Simulation summary

Task: estimate the PBEsol with ACBN0's U's result for Ti3O5(OH)2 [C2/m] (geometry from r2SCAN plus rVV10 nonlocal correlation).
Answer: calculated band gap 3.98 eV
In the lab, Ti3O5(OH)2 (layered trititanate, C2/m) shows a band gap of 3.65 eV (nanostructure, UV-vis diffuse reflectance).

Task: estimate the HSE06 with spin-orbit coupling result for 2H-MoSe2 [P6_3/mmc] (geometry from r2SCAN plus rVV10 nonlocal correlation).
Answer: calculated band gap 1.38 eV
Measurements on MoSe2 (P63/mmc) find a band gap of 1.16 eV (2H, single crystal, 300 K, FTIR transmission).

Task: estimate the HSE06, corrected for spin-orbit coupling result for BaTe4O9 [C2/c].
Answer: calculated band gap 4.31 eV

Task: estimate the PBE+D3 result for RbCu2VS4 [Ama2].
Answer: calculated band gap 1.11 eV
Measurements on it find a band gap of 1.45 eV (optical measurement).

Q: What does PBE+D3 give for monoclinic La2Ti2O7?
A: The calculated band gap is 2.91 eV.
As measured, it has a band gap of 3.8 eV (monoclinic perovskite).

Task: estimate the r2SCAN0 result for Ga2Sn2S5 [Pna21] (on the r2SCAN structure).
Answer: calculated band gap 3.16 eV
Experiment gives Ga2Sn2S5 (orthorhombic) a band gap of 2.14 eV.

Task: estimate the DFT (r2SCAN) result for Rb2CuVS4 [Fddd].
Answer: calculated band gap 1.44 eV

Q: What does r2SCAN0 give for Na2ZnGe2Se6 [I4/mcm]?
A: The calculated band gap is 3.33 eV.
When Na2ZnGe2Se6 (tetragonal) is measured, the band gap is 2.36 eV.